First-principles data

Q: What does r²SCAN give for Mg2MnGa6 [R-3m]?
A: The V/N is 17.8 Å3/atom.

Q: What does evGW0 from r2SCAN give for monoclinic YIn3N4 [Cm, No. 8]?
A: The E_g^dir (evGW₀) is 1.38 eV.

Task: estimate the r²SCAN result for Ca3GaN3 [P21/c].
Answer: V/N 14.6 Å3/atom

Task: estimate the r²SCAN result for orthorhombic ScGaO3 [Pna2_1, No. 33].
Answer: magnetic moment 0.00 Bohr magnetons per atom

As measured, Ba2FeUO6 (Fm-3m) has a volume of 14.61 Å³/atom (diffraction).
Task: estimate the r2SCAN+U result for cubic Ba2FeUO6 [Fm-3m, No. 225].
Answer: V/N 14.7 Å3/atom

Q: What does r²SCAN give for orthorhombic Li4SrGa [Pmma, No. 51] (remark: the magnetic order is undecided)?
A: The magnetic moment is 0.07 Bohr magnetons per atom.

Task: estimate the r²SCAN result for TiNbB4 [Immm].
Answer: elastic shear modulus 247 GPa and Young's modulus (Y) 572 GPa

Q: What does r²SCAN give for tetragonal Hf3Sn [I4/mmm, No. 139]?
A: The compression modulus is 118 GPa.

Task: estimate the r²SCAN result for a (301)-oriented surface of tetragonal Hf2CuSi2 [P4/mbm, No. 127].
Answer: γ_surf 1.85 J/m²

Q: What does HSE give for orthorhombic Bi24O33(PO4)2 [P222, No. 16]?
A: The theoretical energy gap including spin-orbit interaction is 2.47 eV.

Task: estimate the DFT-LDA result for TiS [P63/mmc].
Answer: magnetic moment 0.00 Bohr magnetons per atom

Task: estimate the r²SCAN result for Ba7In3O2 [Cmmm] (remark: the magnetic order is undecided).
Answer: maximum on-site magnetic moment 0.17 μ_B, volume magnetization μ_0M 0.02 T and spin polarization ratio at the Fermi energy (absolute value) 35 %

Task: estimate the r2SCAN+rVV10 result for AgTaS2 [P63mc].
Answer: E_f -0.87 eV/atom

When ZnO (P63mc) is measured, the thermal conductivity is 0.54 W/(cm K) (wurtzite, 300 K).
Task: estimate the Boltzmann equation in PET-MAD, on a structure that the potential relaxed and DFT didn't result for ZnO (temperature: 300).
Answer: average phonon thermal conductivity at 300 K from Boltzmann transport with an ML potential 54.13 W/m-K, κ_ph at 300 K along the most thermally conductive direction, from the BTE using a machine learning potential (MLP) 60.39 W/m-K, lattice contribution to the thermal conductivity at 300 K, minimized over direction (Boltzmann equation, ML interatomic potential) 51.00 W/m-K, max/min LTC anisotropy at 300 K (MLIP-BTE) 1.18, mean phonon thermal conductivity κ_ph at 300 K for isotopically pure material (Boltzmann transport, machine-learned force field) 60.74 W/m-K and mean frequency-normalised phonon linewidth at 300 K from MLIP-based Boltzmann transport 0.69 %

Q: What does r2SCAN+rVV10 give for a (100)-oriented surface of cubic AuSb [Fm-3m, No. 225]?
A: The γ_surf is 0.68 J/m².

Q: What does r²SCAN give for a (100)-oriented surface of orthorhombic CaIr2Al10 [Cmcm, No. 63]?
A: The γ_surf is 1.13 J/m².